crystal, symmetry, system, theory, remark, result, observed
alpha-V2O5, Pmmn, shear strain of +4.5% between the [001] and [010] directions, rSCAN, -, theoretical minimum direct band gap 2.247 eV, "unstrained V2O5 (Pmmn): smallest direct gap = 2.3 eV (powder, diffuse reflectance)"
Li3NbO4, I-42m, -, DFT-PBEsol, -, bulk elastic modulus 63 GPa, -
TaTi2, P63/mmc, -, DFT-PBEsol, -, volume 17 Å3/atom, -
In4PAs3, Amm2, -, DFT-r2SCAN, doubtful: the gap is so narrow that the bands may be inverted, hole conductivity effective mass (directional harmonic mean) 0.057 m₀, -
AlNbO4, Cmcm, -, WC, doubtful: it includes the strain energy of another functional's geometry, enthalpy of formation -2.7 eV per atom, -
CoAu3Cu, C2/c, -, DFT-r2SCAN, not the ground state, DOS near E_F (about ±0.2 eV) 0.322 states/eV per atom; spin polarization ratio near the Fermi energy -14.12 %; highest spin moment of any atom 2.105 μ_B, -
Rh2ZnPtBi8, I4/mmm, -, PET-OMat-S (machine-learned potential), -, arithmetic mean of the Voigt and Reuss shear moduli 18.38 GPa; polycrystalline Young's modulus (Hill) 50.38 GPa; C11 109.3 GPa; C12 44.92 GPa; C13 43.52 GPa; C33 100.6 GPa, -
MgB2GeO6, R-3, at 8 GPa, HSE06+BSE, -, E_b (lowest direct exciton) 0.863 eV; E_opt (first bright exciton) 6.324 eV; strong-absorption onset (α = 10 μm⁻¹) 6.203 eV; optical reflectance for 589 nm light 8.570 %; refractive index at 589 nm 1.828, -
La2Pt4InPb3, P-4m2, at the lattice parameters of La2Pt4InSn3, AM05, doubtful, DOS near E_F (about ±0.2 eV) 0.547 states/eV per atom, -
TaCoIrAl5, Pmm2, -, DFT-PBEsol, -, enthalpy of formation -0.4 eV per atom, -
Ti6Co5Ir, Immm, -1% uniaxial strain along [010], DFT-PBEsol, -, cell length a 4.222 angstrom; length of lattice vector b 5.876 angstrom; c-axis lattice parameter 12.65 angstrom; calculated density 8.193 g/cm³; average nearest-neighbor distance 2.546 angstrom; shortest Ir nearest-neighbour distance 2.598 angstrom, -
Fe5CoNi, R3m, +4.5% (10-10) biaxial strain, DFT-PBEsol, "doubtful: the cells may be in different spin or electronic states, so their differences needn't come from the stated change", magnetic moment per atom 1.2 μB per atom, -
Sc2Zn2O5, P-3m1, -, rev-vdW-DF2, -, cell length a 3.163 angstrom; c-axis lattice parameter 12.00 angstrom; calculated density 4.803 g/cm³; average nearest-neighbor distance 2.097 angstrom, -
Cs2InCrI6, Fm-3m, -, DFT-HSE06, not the ground state, enthalpy of formation -1.1 eV per atom, -
Ni2CuSn, Amm2, on the lattice of Ni2AgSn, DFT-PBEsol, -, DOS near E_F (about ±0.2 eV) 0.711 states/eV per atom, -
Ti2Te, C2/m, -, DFT-PBEsol, -, volume 20 Å3/atom, -
B3AlAs4, Amm2, -, PET-OMat-S (machine-learned potential), -, lowest Γ-point phonon frequency excluding acoustic modes (imaginary reported as negative) 87.00 cm⁻¹, -
pyrite-type NiF2, -, -, PBEsol+DMFT, -, highest long-lived on-site d-electron moment in the paramagnetic (PM) phase 1.935 μ_B; largest instantaneous d-electron local moment 1.952 μ_B, -
TaNbPdSe6, Cm, -, r2SCAN+rVV10, -, volume 22 Å3/atom, -
ZrTi4Se10, P-3m1, -, DFT-HSE06, doubtful: it includes the strain energy of another functional's geometry, enthalpy of formation -1.3 eV per atom, -
V5W3, P4/mmm, -, MN15-L, -, DOS near E_F (about ±0.2 eV) 1.069 states/eV per atom, -
Nb3Mo2Ru, Cmmm, +1.5% (001) biaxial strain, DFT-r2SCAN, -, theoretical energy band gap 0.0 eV, -
AgTlO2, R-3m, +3.6% (11-20) biaxial strain, DFT-r2SCAN, -, DOS near E_F (about ±0.2 eV) 0.188 states/eV per atom; ⟨v_F⟩ 2.259 10⁵ m/s; E_strain 23.05 meV atom⁻¹; mean in-plane stress (negative in compression) 6.366 GPa, -
HfZrMo2N4, P3m1, -, rev-vdW-DF2, -, calculated density 8.128 g/cm³; average nearest-neighbor distance 2.083 angstrom; cell length a 3.146 angstrom; c-axis lattice parameter 12.34 angstrom; ⟨d⟩ from the Mo site to its 3 NNs 2.035 angstrom, -
Mg3STe2, P3m1, -, DFT-r2SCAN, -, enthalpy of formation -1.2 eV per atom, -
VSn2TaTe7Se, Pm, -, rev-vdW-DF2, -, volume 28 Å3/atom, -
Sc2O3, Pbcn, at the lattice parameters of In2O3, DFT-r2SCAN, -, conduction-band effective mass 1.60 m₀, -
BaTiTe3, P3m1, -, DFT-r2SCAN, -, hole conductivity effective mass (directional harmonic mean) 0.812 m₀, -
InBi, P4/nmm, -1% strain applied along the [110] axis, DFT-r2SCAN, "doubtful: the k-mesh, or the interpolation on it, may be too coarse", DOS near E_F (about ±0.2 eV) 0.230 states/eV per atom; ⟨v_F⟩ 6.096 10⁵ m/s, -
GeSc2S2Te2, Imm2, "+1.5% uniaxial deformation along [010], cell otherwise fixed", PBE0, -, theoretical energy band gap 0.8 eV, -
Al7P5As2, R3m, -, MACE-MPA-0 (machine-learned potential), without LO-TO splitting, maximum zone-center phonon frequency (no LO-TO splitting) 443 cm⁻¹, -
MgSnF6, Fm-3m, -, DFT-PBEsol, -, volume 15 Å3/atom, -